crystal & space group & system & experiment & theory & remark & calculated energy band gap [eV] \\
\hline
monoclinic InSe & C2/m & - & InSe (hexagonal): band gap 1.32 eV (30 K) & PBE+D3(BJ) & - & 0.58 \\
zinc aluminate spinel & Fd$\bar{3}$m & - & - & LDA & - & 4.19 \\
TaMo$_{2}$C$_{3}$ & P$\bar{6}$m2 & - & - & LDA & - & 0.00 \\
ZrPtS$_{2}$Se$_{2}$ & - & sheet, ε$_{xx}$ = +4.5%, other strain components zero, x ∥ shortest lattice vector & - & HSE06@PBE & - & 1.25 \\
LiCuS & F$\bar{4}$3m & at 12 GPa & LiCuS (phase not stated): optical gap 2.5 eV (forbidden direct transition assumed, sputtered film, optical transmission and reflection) & r2SCAN+D3(BJ) & - & 1.98 \\
PbZnSSe & P3m1 & - & - & HSE06@PBE & - & 1.17 \\
TiGeSi$_{2}$O$_{8}$ & P3m1 & - & - & PBE0 & - & 6.97 \\
tetragonal PbTiO3 & P4mm & +0.8% uniaxial strain along [110] & - & HSE & - & 2.88 \\
MnFe & P4/mmm & - & - & AM05 & doubtful & 0.00 \\
zinc-blende lithium iodide & - & - & LiI (Fm-3m): band gap 5.9 eV & GGA-PBE & - & 4.50 \\
Sn2ZnSeTe2 & P3m1 & - & - & HSE & - & 0.53 \\
In$_{2}$Ga$_{2}$P$_{3}$As & Pmm2 & - & - & WC & - & 0.55 \\
Ge$_{5}$STe$_{4}$ & I4/mmm & at 1.5 GPa & - & GGA-PBE & doubtful: the gap is so narrow that the bands may be crossed or inverted & 0.03 \\
Li2TaNbO6 & R3 & +2% biaxial strain in the (0001) plane, other dimensions held & - & HSE06@PBE & - & 5.38 \\
InS & - & sheet & - & HSE06@PBE & - & 2.76 \\
Mg$_{3}$Zn$_{3}$Al$_{4}$N$_{8}$ & C2 & -1.5% [010] uniaxial strain & - & HSE06@PBE & - & 3.23 \\
AgCuS2 & P21/c & -0.75% biaxial strain in the (001) plane & - & GGA-PBE & - & 0.00 \\
CdZnSe2 & P-4m2 & - & CdZnSe2 (alloy, F-43m): band gap 2.1 eV (experimental value quoted from Adachi's 2009 compilation) & HSE06@PBE & - & 1.74 \\
In$_{2}$AlSb$_{3}$ & P3m1 & -2% [11$\bar{2}$0] uniaxial strain & - & PBE0 & doubtful: the step to a band edge, which was taken from another method's bands, may not hold here & 1.63 \\
NaGe$_{5}$ & P$\bar{4}$2$_{1}$m & - & - & LDA & - & 0.00 \\
TiSnS$_{4}$ & - & sheet, ε$_{biax}$ = -2% in plane & - & HSE & - & 0.70 \\
gamma-copper monobromide & - & - & band gap 3.05 eV (zinc blende, 298 K) & GGA-PBE & - & 0.44 \\
GeTeO$_{4}$ & Cmmm & - & - & HSE06@PBE & - & 1.32 \\
ScAl2B3N6 & P-6m2 & on the lattice of GaAl2B3N6 & - & r²SCAN & - & 0.00 \\